First-principles data

Crystal, Symmetry, System, Method, Remark, Result, measured
Al4ZrTa, "F-43m, cubic", -, PET-OMAD-S (machine-learned potential), without LO-TO splitting, maximum zone-center phonon frequency (no LO-TO splitting) 522 cm^-1, -
Ni2AgIO6, "R3, rhombohedral", -2% biaxial strain in the (0001) plane, r2SCAN, not the ground state, theoretical band-gap energy 0.6 eV, -
AgBaTeF, "P4/nmm, tetragonal", -, r2SCAN, -, volume per atom 25 Å^3/atom, -
TiBa3O5, "P-43m, cubic", -, HSE06, -, theoretical band-gap energy 3.6 eV, -
Y3InS6, Cmc21, -, r2SCAN, -, theoretical lowest direct band-gap energy E_dir 2.608 eV, -
SnPb7S6Se2, "P2/m, monoclinic", -1.5% biaxial strain in the (100) plane, MACE-MPA-0 (machine-learned potential), -, volume per atom 27 Å^3/atom, -
IrZnCl6, "R-3, rhombohedral", -, BEEF-vdW, -, N(E) within ~0.2 eV of EF 0.707 states/eV per atom, -
Pb6S5, "C2/m, monoclinic", -, PET-OMat-S (machine-learned potential), without LO-TO splitting, maximum zone-center phonon frequency (no LO-TO splitting) 212 cm^-1, -
Ni2Co2RuSi10, "R3m, rhombohedral", -, LDA, -, volume per atom 13 Å^3/atom, -
FePt6Cu, P4/mmm, -, PET-OMat-S (machine-learned potential), -, elastic stiffness constant C44 95.82 GPa; Poisson's ratio (Hill) 0.337; longitudinal wave speed cL in a polycrystal 4.023 km/s; polycrystalline transverse sound velocity 1.996 km/s; Debye characteristic temperature from elastic data 271.9 K, -
Hf3ZrS7Se, P3m1, -, LDA, -, direction-averaged hole mass mh (harmonic mean) 0.269 m_e, -
LaPtPdAl2, P4/nmm, -, PET-OMat-S (machine-learned potential), -, incompressibility 104 GPa, -
Pb3BeS3Se, "Pmmm, orthorhombic", -, PBEsol, -, N(E) within ~0.2 eV of EF 0.113 states/eV per atom, -
NaHSe (sodium hydroselenide), "P21/m, monoclinic", -, HSE06, doubtful, direction-averaged hole mass mh (harmonic mean) 0.682 m_e, -
Sc2C3N6, "R-3c, rhombohedral", at 2.5 GPa, PBEsol, doubtful, direction-averaged hole mass mh (harmonic mean) 1.563 m_e, -
Co7RuTa4, "P2/m, monoclinic", -1.2% biaxial strain in the (001) plane, PBEsol+DMFT, -, long-time d-shell moment in the paramagnet (maximum over sites) 0.260 μB; maximum instantaneous local moment of a d shell 1.510 μB; m*/m_band 1.340, -
Ti2V2TaSi10, "I4/mmm, tetragonal", -, MACE-MPA-0 (machine-learned potential), -, volume per atom 13 Å^3/atom, -
Sn2SrBa2O7, "I4/mmm, tetragonal", at 5 GPa, HSE06, -, electron band mass 0.36 m_e, -
PtTbC2, "Amm2, orthorhombic", +1% uniaxial strain along [100], PBEsol, -, lattice parameter a 3.629 angstrom; b lattice parameter 4.683 angstrom; unit cell dimension c 6.431 angstrom; crystal density 11.49 g/cc; mean nearest-neighbour distance 1.885 angstrom; shortest C nearest-neighbour distance 1.372 angstrom, -
NbTlBa2O6, "R-3, rhombohedral", -, r2SCAN, -, volume per atom 15 Å^3/atom, -
SmMn2Sn2, I4/mmm, -, HISS, not the ground state, N(E) within ~0.2 eV of EF 0.296 states/eV per atom; spin polarization near the Fermi level -14.18 %; maximum spin magnetic moment on a single atom 5.898 μB, -
C10H8Br2Fe, "P21, monoclinic", at 3 GPa, rVV10, without LO-TO splitting, maximum zone-center phonon frequency (no LO-TO splitting) 3196 cm^-1, "C10H8Br2Fe (P21) at ambient pressure: highest zone-centre phonon 3110 cm⁻¹ (powder, 295 K, FTIR in KBr pellet)"
MoWSi4, P4/nmm, +1% biaxial strain in the (001) plane, SevenNet-l3i5 (machine-learned potential), -, total energy per atom referenced to zero strain 3.852 meV atom⁻¹; half-trace of the in-plane stress tensor (compression negative) 4.448 GPa, -
PdHfZr2Si4, "Pm, monoclinic", -, PBEsol, -, N(E) within ~0.2 eV of EF 0.510 states/eV per atom, -